Computed values

Within PBE, a film with its surfaces parallel to the (001) planes of SiO₂ (silicon(IV) oxide) (approximately 8 Å thick, with Sn on the outermost Si sites) is found to have a mean nearest-neighbour distance of 1.808 Å, a thickness t measured between outermost atomic centres of 7.304 Å and a minimum distance d_min from a substitution site to any atom in the rest of the slab of 1.929 Å.
Within PBEsol, C at the N position in Cu₃NF₃ (No. 221) (substitution level 1/4) is found to have a unit cell dimension a of 4.150 Å, a mean distance between the dopant and its 6 nearest neighbours of 2.015 Å and a volumetric strain based on volume per atom of 0.200 %.
Within PBEsol, AuAg(112̄0) (No. 187) (10.2 Å slab) (remark: doubtful: it includes the strain energy of another functional's geometry) is found to have an E_surf of 1.48 J m-2.
Al₄AsSb₃ (No. 8) was studied in PBEsol, where its longitudinal acoustic velocity (polycrystalline average) equals 4.886 km s⁻¹, its shear sound speed (polycrystalline) equals 2.732 km s⁻¹ and its Debye temperature (elastic) equals 299.5 K.
Within PBE, PtTe2 (P-3m1) is found to have an electronic DOS in a window of about ±0.2 eV centered on the Fermi energy of 0.379 states/eV per atom.
C14 Laves phase TaCo₂ was studied in PBE, where its magnetization M equals 0.28 μ_B/atom.
The (100) surface of In2PAs (Pmn21) (6.4 Å film) was studied in PBE, where its ionisation energy equals 5.07 eV.
A sheet of ZrS2 (P-3m1) (1 layer) was studied in PBE+D3(BJ), where its cleavage energy equals 0.40 J m-2.
Within PBEsol, a 2D sheet of Hf₄Se₃STe₄ (remark: doubtful: it includes the strain energy of another functional's geometry) is found to have a mixing energy relative to isostructural HfSeTe and HfSTe sheets of -0.280 meV/atom.
ZnSnBi₂ (No. 160) was studied in PBE, where its unit cell dimension a equals 4.684 Å, its c-axis lattice parameter equals 22.63 Å, its ρ equals 6.974 g/cm³, its mean nearest-neighbour distance equals 2.830 Å and its shortest interatomic contact equals 2.729 Å.
Within LAK, In₂AlSb₃(100) (No. 119) (9.1 Å slab) is found to have an EA of 3.78 eV.
Within PET-OMat-S (machine-learned potential), Fe₃Ni₂ (No. 166) is found to have a mean atomic volume of 11.4 Å³ per atom.
Within PBEsol, the (11-20) surface of BaHfN2 (R3m) (9.1 Å film) is found to have a calculated smallest direct gap of 0.475 eV. Measurements on bulk BaHfN2 (P4/nmm) find a smallest direct gap of 2.18 eV (298 K, diffuse reflectance).
rutile titanium(IV) oxide (No. 136) was studied in PBEsol, where its εs equals 424.9. In the lab, TiO2 (P42/mnm) shows a static permittivity of 100 (rutile, ceramic).
The (110) surface of CsCl-type CsBr (Pm-3m) (6.0 Å film) was studied in PBE+D3(BJ) (remark: doubtful: it includes the strain energy of another functional's geometry), where its E_surf equals 0.24 J m-2.
Within r2SCAN, the (11-20) surface of AgInSn (P3m1) (3.5 Å film) is found to have a mean nearest-neighbour distance of 2.733 Å, a vertical distance between the film's topmost and bottommost nuclei of 2.435 Å and a shortest interatomic contact of 2.712 Å.
Within PBE, MoSi2-type Au₂Al(110) (9.4 Å slab) is found to have an E_vac − EF of 4.66 eV.
Within PBE+D3(BJ), SnGeSe₄ (No. 10) is found to have an average interlayer distance d of 5.915 Å.
CuAgIn₂Se₄ (No. 82) was studied in r2SCAN+rVV10, where its mean atomic volume equals 25.8 Å³ per atom.
Within PBEsol, Heusler TiRu₂Al(110) (8.5 Å slab) is found to have an electronic DOS in a window of about ±0.2 eV centered on the Fermi energy of 0.713 states/eV per atom.
Within PET-OMat-S (machine-learned potential), face-centered cubic actinium is found to have a Voigt–Reuss–Hill shear modulus of 6.08 GPa, an E_VRH of 16.64 GPa, a single-crystal elastic constant C11 of 22.43 GPa, a single-crystal elastic constant C12 of 20.47 GPa, a single-crystal elastic constant C44 of 15.87 GPa and a Poisson's ratio (Hill) of 0.369.
GaAlS₃ (No. 12) was studied in PBEsol, where its Debye temperature (elastic) equals 394.4 K.
Within PET-MAD-S 1.6+D3(BJ) (machine-learned potential), a neutral Ga antisite on the Te site (site 1 of 2) in Ga₄Te₂SeS (No. 156) (32-atom simulation cell, with respect to the elemental phases) is found to have a formation enthalpy of 2.82 eV.
The (11-20) surface of TiWN (P3m1) (7.5 Å film) was studied in PBEsol (remark: doubtful: it includes the strain energy of another functional's geometry), where its E_surf equals 3.00 J m-2.